Computed values

TiNiSi (space group F-43m) by DFT-HSE06 -> calculated VBM–CBM gap 1.0 eV
rock-salt calcium monoselenide by GW (G0W0@PBE) -> calculated E_g (direct) 4.635 eV [measured: smallest direct gap = 4.9 eV (NaCl type, single crystal, 2 K, direct gap at X point)]
TaAs (tantalum monoarsenide) (space group I4_1md, #109) by TPSS -> calculated VBM–CBM gap 0.0 eV
D022 hafnium trialuminide by DFT-PBEsol -> phonon-induced electrical resistivity parallel to the basal plane at 300 K 9.659 uOhm cm, λ_e-ph 0.203, mean free path of electrons at 300 K 16.25 nm
CoAl (cobalt monoaluminide) (space group Pm-3m, #221), fixed IrAl cell by DFT (LDA) -> density of states N(E) averaged over approximately E_F ± 0.2 eV 0.727 states/eV per atom, average Fermi velocity 2.639 10⁵ m/s, maximum site-projected spin moment 0.000 μB
3R-LaCuO2 by DFT-PBE (remark: doubtful) -> m_h* (harmonic average over directions) 1.819 m_e
ordered Sc0.75Al0.25N (space group I4/mmm, #139), +1% biaxial strain parallel to (001), zero out-of-plane strain by DFT-PBE -> effective mass of electrons 0.24 m_e
hcp elemental magnesium (space group P6_3/mmc, #194), +3% (10-10) biaxial strain by EAM (force field) -> total energy per atom referenced to zero strain 8.743 meV atom⁻¹, average in-plane normal stress (+ tensile, − compressive) 1.991 GPa
Ni3Si (trinickel silicide) (space group Pm-3m, #221) by PET-MAD-S 1.6 (machine-learned potential) (remark: without LO-TO splitting) -> top zone-centre optical mode 327 cm-1
YBi2O4F (space group P4/mmm, #123) by DFT-PBEsol -> lowest zone-center optical phonon frequency (negative if imaginary) -96.28 cm-1
intermetallic Li2AuGa (space group F-43m, #216) by PET-OMAD-S (machine-learned potential) -> compression modulus 67 GPa
AlWCO (space group P3m1) by DFT-PBEsol -> basal-plane ρλ 12.32 10⁻¹⁶ Ω m², bulk resistivity × MFP, c direction 22.82 10⁻¹⁶ Ω m²
LaAlO3 (space group P-6m2) by DFT-r2SCAN -> volume 16 Å^3/atom [measured: LaAlO3 (Pm-3m): volume = 11.08 Å³/atom (diffraction)]
GaAl2N3 (gallium aluminum nitride) (space group I4/mmm, #139) by DFT-r2SCAN -> volume 9 Å^3/atom
GaAlN2 (space group P4/mmm), +2.4% biaxial strain in the (001) plane by PBE+D3 -> calculated VBM–CBM gap 1.0 eV
intermetallic LaZn (space group Pm-3m, #221), -1.5% biaxial strain parallel to (110), zero out-of-plane strain by DFT-PBEsol -> mean nearest-neighbour distance 3.147 Å, minimum distance from Zn to its nearest neighbors 3.147 Å, d_max from Zn to its first coordination shell 3.179 Å
Ge2Sn (space group I4_1/amd, #141) by PET-OMAD-S (machine-learned potential) -> formation energy from the elements 0.0 eV/atom
quartz (silicon(IV) oxide) (space group P3_121, #152), +1% biaxial strain parallel to (0001), zero out-of-plane strain by DFT-PBEsol -> total energy per atom referenced to zero strain 0.225 meV atom⁻¹, average in-plane normal stress (+ tensile, − compressive) 0.781 GPa
intermetallic CaSn (space group Cmcm, #63) by BLYP (remark: doubtful) -> average Fermi velocity 3.810 10⁵ m/s
gallium(III) antimonide-I, at 4 GPa by DFT-PBEsol -> m_h* (harmonic average over directions) 0.066 m_e, Hill-averaged shear modulus G_H 33.24 GPa, Young's modulus (Voigt–Reuss–Hill average) 86.25 GPa, C11 100.9 GPa, C12 55.97 GPa [measured: GaSb (F-43m) at ambient pressure: hole mass = 0.28 mₑ (of the heavy holes), shear modulus = 34 GPa (polycrystal, 298 K), C12 = 40.23 GPa (single crystal, 300 K); GaSb (cubic, F-43m) at ambient pressure: C11 = 88.5 GPa (298 K); GaSb (sphalerite, F-43m) at ambient pressure: Young's modulus = 76 GPa]
AlB2-type hafnium diboride (space group P6/mmm, #191), at 2.5 GPa by DFT-PBE -> volume 10 Å^3/atom [measured: HfB2 (P6/mmm) at ambient pressure: volume = 9.90 Å³/atom (diffraction)]
intermetallic MoPt (space group Pmma, #51) by DFT-PBEsol -> resistivity ρ at 300 K 21 uOhm cm
graphite (carbon) (space group P6_3/mmc, #194) by rev-vdW-DF2 -> unit-cell edge length a 2.468 Å, unit-cell parameter c 6.595 Å, theoretical density 2.293 g cm⁻³, mean nearest-neighbour distance 1.425 Å, d_min(C–any atom) 1.425 Å [measured: a = 2.461, c = 6.701 Å (hexagonal, 293 K), density = 3.51 g/cm³ (lonsdaleite)]
AlB2-type YB2 (space group P6/mmm), +1% uniaxial strain along [11-20] by DFT-r2SCAN -> resistivity ρ at 300 K 15 uOhm cm [measured: unstrained YB2 (P6/mmm): resistivity = 39 μΩ cm (300 K)]